Simulation summary

We ran MACE-MPA-0 (machine-learned potential) on RuCoSi2 (ruthenium cobalt silicide) in P4/mmm and found that its elastic modulus C44 is 77.99 GPa, its polycrystalline Poisson's ratio ν (Hill average) is 0.350, its vL (polycrystal) is 7.028 km/s, its aggregate shear-wave velocity VS is 3.379 km/s and its Debye temperature ΘD from the average sound velocity is 499.3 K.
We ran PET-MAD-S 1.6+D3(BJ) (machine-learned potential) on GaAlP2 in P3m1 (on the lattice of GaAlAs2) and found that its elastic modulus C44 is 38.51 GPa, its polycrystalline Poisson's ratio ν (Hill average) is 0.164, its vL (polycrystal) is 6.197 km/s, its aggregate shear-wave velocity VS is 3.930 km/s and its Debye temperature ΘD from the average sound velocity is 455.5 K.
We ran GGA-PBEsol on TaAs (tantalum arsenide) in I4_1md (keeping the TaP lattice) and found that its elastic modulus C44 is 108.2 GPa, its polycrystalline Poisson's ratio ν (Hill average) is 0.316, its vL (polycrystal) is 5.730 km/s, its aggregate shear-wave velocity VS is 2.975 km/s and its Debye temperature ΘD from the average sound velocity is 397.9 K.
We ran GGA-PBEsol on LuNiP (lutetium nickel phosphide) in F-43m and found that its elastic modulus C44 is 48.43 GPa, its polycrystalline Poisson's ratio ν (Hill average) is 0.314, its vL (polycrystal) is 4.776 km/s, its aggregate shear-wave velocity VS is 2.485 km/s and its Debye temperature ΘD from the average sound velocity is 327.3 K.
When LiAsBr4 in R-3m is calculated with PET-MAD-S 1.6+D3(BJ) (machine-learned potential), the elastic modulus C44 is 20.16 GPa.
When CuO (copper oxide) in P4_2/mmc (keeping the AgO lattice) is calculated with RPBE, the elastic modulus C44 is -42.46 GPa.
We ran SCAN on δ-TaN in Fm-3m and found that its elastic modulus C44 is 45.34 GPa, its polycrystalline Poisson's ratio ν (Hill average) is 0.362, its vL (polycrystal) is 5.754 km/s, its aggregate shear-wave velocity VS is 2.677 km/s and its Debye temperature ΘD from the average sound velocity is 409.6 K.
We ran SevenNet-l3i5 (machine-learned potential) on CrMoN2 in P-3m1 and found that its elastic modulus C44 is 113.0 GPa, its polycrystalline Poisson's ratio ν (Hill average) is 0.315, its vL (polycrystal) is 7.500 km/s, its aggregate shear-wave velocity VS is 3.898 km/s and its Debye temperature ΘD from the average sound velocity is 613.8 K.
We ran GGA-PBE on B2 HfPt in Pm-3m and found that its elastic modulus C44 is 49.83 GPa, its polycrystalline Poisson's ratio ν (Hill average) is 0.415, its vL (polycrystal) is 3.706 km/s, its aggregate shear-wave velocity VS is 1.412 km/s and its Debye temperature ΘD from the average sound velocity is 180.3 K.
We ran PBE+D3(BJ) on Li2O (lithium oxide) in Fm-3m and found that its elastic modulus C44 is 68.39 GPa, its polycrystalline Poisson's ratio ν (Hill average) is 0.166, its vL (polycrystal) is 9.586 km/s, its aggregate shear-wave velocity VS is 6.066 km/s and its Debye temperature ΘD from the average sound velocity is 1005 K. Measurements on Li2O (Fm-3m) find a C44 of 59 GPa (300 K, inelastic neutron scattering).
When Sr2IrSnO6 (strontium iridium tin oxide) in P4/mmm is calculated with SevenNet-0 (machine-learned potential), the elastic modulus C44 is 51.57 GPa.
When K3Fe2Cl7 (potassium iron chloride) in I4/mmm is calculated with PET-OMat-S (machine-learned potential), the elastic modulus C44 is 9.27 GPa, the polycrystalline Poisson's ratio ν (Hill average) is 0.294, the vL (polycrystal) is 3.752 km/s, the aggregate shear-wave velocity VS is 2.027 km/s and the Debye temperature ΘD from the average sound velocity is 227.3 K.